Simulation summary

Formula, Symmetry, Case, Method, Remark, Volume [Å³ per atom], measured
trigonal Ga4PAs2Sb, P3m1, -, GFN1-xTB (tight binding), -, 25, -
orthorhombic perovskite ScAlO3, -, biaxially strained by +1.5% in the (010) plane, DFT (PBEsol), -, 9, "unstrained ScAlO3 (Pnma): volume 9.30 Å³/atom (283 K, diffraction)"
BeBr2, P3121, -, r2SCAN meta-GGA, -, 26, BeBr2 (Ibam): volume 26.77 Å³/atom (diffraction)
trigonal Te, -, -, PBE+D3, -, 33, volume 33.77 Å³/atom (diffraction)
P2Te3, Pnma, -, PBE+D3(BJ), -, 26, -
cubic ordered InSb0.75P0.25, P-43m, -, MACE-MPA-0+D3(BJ) (machine-learned potential), -, 32, -
orthorhombic Sn2CSi5, Cmm2, uniaxially strained by -2.25% along [010], PET-OMat-S (machine-learned potential), -, 20, -
trigonal ZrSSe, P3m1, -, PBE+D3(BJ), -, 23, -
hexagonal Hf3Cu4As2, P-62m, -, DFT-LDA, -, 15, -
cubic ScN, -, -, MS2, -, 11, volume 10.94 Å³/atom (diffraction)
rhombohedral CdHgSeTe, R3m, biaxially strained by +1% in the (0001) plane, PET-MAD-S 1.6 (machine-learned potential), -, 33, -
orthorhombic perovskite LaTiNO2, Imma, -, DFT (PBEsol), -, 12, -
CaGa5, F-43m, at 1 GPa, WC, -, 19, -
monoclinic ZrO2, P21/c, +2.4% uniaxial strain along [100], rigid-ion Morse (force field), -, 12, unstrained ZrO2 (P21/c): volume 11.72 Å³/atom (diffraction)
cubic ordered GaAs0.75P0.25, P-43m, -, r2SCAN meta-GGA, -, 22, -
orthorhombic Hg3SeTe2, C2221, -, r2SCAN meta-GGA, -, 34, -
2H-ScCuO2, P63/mmc, at 3 GPa, PET-OMat-S (machine-learned potential), -, 13, "ScCuO2 (P63/mmc) at ambient pressure: volume 12.78 Å³/atom (11 K, diffraction)"
rhombohedral Al2PBi, R3m, -, PET-OMAD-S (machine-learned potential), -, 26, -
monoclinic GeSi3C3Sn, Cm, -, r2SCAN meta-GGA, -, 14, -
tetragonal TaNbO5, I4mm, -, r2SCAN meta-GGA, -, 19, -
hexagonal SnSbF, P-6m2, -, DFT-LDA, -, 20, -
HfZrN2, P-6m2, -, PET-MAD-S 1.6 (machine-learned potential), -, 12, -
orthorhombic ordered In0.75Al0.25Sb, Pmmm, -, PET-MAD-S 1.6 (machine-learned potential), doubtful: it relaxed to a cell whose proportions differ from the given one's by over 8%, 27, -
BiTe, F-43m, -, PBE+D3(BJ), -, 45, BiTe (P-3m1): volume 33.89 Å³/atom (diffraction)